Calculated properties

BaSn2As2 in R-3m
functional: rev-vdW-DF2
formation energy per atom: -0.61 eV per atom

Li₂TaVO₆ in R3, #146
functional: DFT-HSE06
formation energy per atom: -2.54 eV per atom

BiAlF6 in Fm-3m
functional: DFT-r2SCAN
formation energy per atom: -3.17 eV per atom

Sc3Be2Si2As in P-6m2
functional: r²SCAN+rVV10
formation energy per atom: -0.80 eV per atom

Sc2Co2In in P4/mbm
functional: DFT-r2SCAN
formation energy per atom: -0.29 eV per atom

LiI·H₂O in Pmma, #51
functional: rev-vdW-DF2
formation energy per atom: -1.11 eV per atom
lab value: LiH2IO (Pm-3m): formation enthalpy = -590.5 kJ/mol, or -1.224 eV/atom (powder, 298.15 K, National Bureau of Standards evaluation of thermochemical measurements)

Rb₂NaBN₂ in I4/mmm, #139
functional: DFT-r2SCAN
formation energy per atom: -0.41 eV per atom

Y₃C₅ in Cmmm, #65
functional: DFT-r2SCAN
formation energy per atom: -0.13 eV per atom

ScTcRu in Imma, #74
functional: DFT-r2SCAN
formation energy per atom: -0.35 eV per atom

AgBiS2 in R-3m
functional: DFT (LDA)
formation energy per atom: -0.27 eV per atom
lab value: AgBiS2 (phase not stated): formation enthalpy = -118.6 kJ/mol, or -0.3073 eV/atom (298 K, EMF)

NaSbTe₂ in R3̄m, #166
functional: optB86b-vdW
formation energy per atom: -0.46 eV per atom

ScRh₃B₂ in P6/mmm, #191
functional: r²SCAN+rVV10
formation energy per atom: -0.70 eV per atom

Th₂ZrN₃Br₃ in Pmmn, #59
functional: r²SCAN+rVV10
formation energy per atom: -2.11 eV per atom

In5N3 in P3m1
functional: r²SCAN+rVV10
formation energy per atom: -0.07 eV per atom

Tl₂PtI₆ in Fm3̄m, #225
functional: DFT-r2SCAN
formation energy per atom: -0.45 eV per atom

KPt2Al2 in I4/mmm
functional: r²SCAN+rVV10
formation energy per atom: -0.65 eV per atom

GaAl4 in Cmcm
functional: DFT-r2SCAN
formation energy per atom: 0.03 eV per atom

Mg2GeO4 in Fd-3m
functional: DFT-r2SCAN
formation energy per atom: -2.57 eV per atom

Sr2HgAs2 in Cmc21
functional: r²SCAN+rVV10
formation energy per atom: -1.07 eV per atom

NaCdSb in F4̄3m, #216
functional: DFT-r2SCAN
formation energy per atom: -0.39 eV per atom

SrAl₂ in Imma, #74
functional: DFT-r2SCAN
formation energy per atom: -0.30 eV per atom

MgTeCl₆ in P3̄1c, #163
functional: r²SCAN+rVV10
formation energy per atom: -1.31 eV per atom

Li2CuGe in F-43m
functional: DFT-r2SCAN
formation energy per atom: -0.33 eV per atom

NaAsF₆ in C2, #5
functional: DFT-r2SCAN
formation energy per atom: -2.56 eV per atom